Simulation summary

When C<sub>7</sub>H<sub>8</sub>Cl<sub>2</sub>O<sub>4</sub> (space group C2, monoclinic) is calculated with r2SCAN+D3(BJ)-ATM, the volume is 11.3 Å³/atom. In the lab, it shows a volume of 11.42 Å³/atom (100 K, diffraction).
When WAl5 (space group R32) (-2% biaxial strain in the (10-10) plane) is calculated with HSE06, the computed VBM–CBM gap is 0.00 eV.